1. Cd4 Pb2 Se3 Te3 (Cm, No. 8): B3PW91 theoretical direct band gap 2.002 eV
2. C4H7BrINS2 (Cc, No. 9), -3% strain applied along the [100] axis: HSE06+D3 theoretical direct band gap 3.659 eV
3. Ba5 Se4 Te1 (I4/m, No. 87): HSE06 theoretical direct band gap 2.787 eV
4. W3Se2Te4 (P-6m2), +2% biaxial strain in the (0001) plane, other dimensions held: N12-SX theoretical direct band gap 0.444 eV
5. Mg3N2 (P-3m1): r2SCAN+D3(BJ)-ATM theoretical direct band gap 2.417 eV; vs experiment: Mg3N2 (anti-bixbyite, Ia-3): band gap 2.8 eV
6. alpha-SnSe, +4.5% shear, axes [100] and [001]: HSE06 theoretical direct band gap 1.401 eV; vs experiment: unstrained SnSe (orthorhombic, Pnma): smallest direct gap 1.2 eV (300 K)
7. LaInS2 (R-3m), -1.5% biaxial strain in the (0001) plane: GW (G₀W₀@PBEsol) theoretical direct band gap 2.743 eV
8. O1 Te5 Zn6 (I222, No. 23): HSE06 theoretical direct band gap 0.442 eV
9. Ba1 Mg3 O6 Sr2 (C2, No. 5), +3% shear, axes [100] and [010]: r2SCAN theoretical direct band gap 3.829 eV
10. Al1 Cu1 S1 Se1 (I212121, No. 24), +3% isotropic strain within the (010) plane: HSEsol theoretical direct band gap 2.442 eV
11. Br3 K1 (R-3m, No. 166): LDA theoretical direct band gap 2.332 eV
12. Bi1 Ga1 Pt2 Zr2 (I-42d, No. 122), ε_biax = +2% in the (110) plane, all other strains zero: DD-r2SCANH+SOC theoretical direct band gap 1.065 eV
13. C4H7I2NS2 (Cc): LDA theoretical direct band gap 2.192 eV
14. Ba1 Cd1 Se4 Ti1 (P21/m, No. 11): M06-2X theoretical direct band gap 4.979 eV
15. As1 Bi1 S3 Sb2 Te3 (Pm, No. 6), using the ScBiSb2S3Te3 cell parameters: rev-vdW-DF2 (remark: doubtful: the gap is so narrow that the bands may be crossed or inverted) theoretical direct band gap 0.117 eV
16. orthorhombic tridymite (SiO2) (C2221, No. 20): r2SCAN theoretical direct band gap 6.321 eV; vs experiment: SiO2 (P42/mnm): optical gap 8.75 eV (single crystal, 290 K, optical absorption threshold)